Calculations on 2H-SiC [P6₃mc] with GFN1-xTB (tight binding) (remark: without LO-TO splitting) yield a highest zone-center phonon of 712 cm-1. When SiC (3C (zinc blende), F-43m) is measured, the highest zone-centre phonon is 797.5 cm⁻¹ (292 K, FTIR reflectance).
With LAK, we obtain for TiWHfC [P-6m2] a density of states within about 0.2 eV of the Fermi level of 0.762 states/eV per atom.
With EAM (force field), we obtain for NiAg₃ intermetallic [P-6m2] a shear modulus (Hill average) of 34.60 GPa, a Young's modulus (Hill average) of 93.92 GPa, an elastic constant C11 of 166.7 GPa, an elastic constant C12 of 97.07 GPa, an elastic constant C13 of 72.76 GPa and an elastic constant C33 of 169.2 GPa.
Calculations on potassium lanthanum oxide (KLaO₂) [R-3m] with BLYP yield a volume of 20 Å³/atom. When it is measured, the volume is 18.49 Å³/atom (diffraction).
With GGA-PBEsol, we obtain for gallium yttrium nitride (GaYN₂) [P-4m2] a volume of 14 Å³/atom.
Calculations on HfTi₃CN₃ [P4mm] with GFN1-xTB (tight binding) yield a volume of 10 Å³/atom.
Calculations on nickel oxide (Ni₃O) [P6₃22] with r2SCAN meta-GGA (remark: doubtful) yield a lowest optical phonon at the zone centre (negative if imaginary) of -83.01 cm⁻¹.
Calculations on TiIrNiAl intermetallic [P4mm] with GGA-PBEsol (remark: without LO-TO splitting) yield a highest zone-center phonon of 356 cm-1.
With PET-OMAD-S (machine-learned potential), we obtain for K4H3Cl [Pm-3m] a volume of 26 Å³/atom.
Calculations on α-BeSO₄ with GGA-PBEsol yield a volume of 12 Å³/atom. In the lab, it shows a volume of 11.59 Å³/atom (diffraction).
With r2SCAN meta-GGA, we obtain for fluorite CeO₂ (under 10 GPa) a volume of 13 Å³/atom. When CeO2 (Fm-3m) at ambient pressure is measured, the volume is 13.20 Å³/atom (diffraction).
Calculations on lithium arsenide (Li₃As) [P6₃/mmc] with PBEsol+D3(BJ) yield a volume of 15 Å³/atom. Measurements on Li3As (P63/mmc) find a volume of 16.27 Å³/atom (diffraction).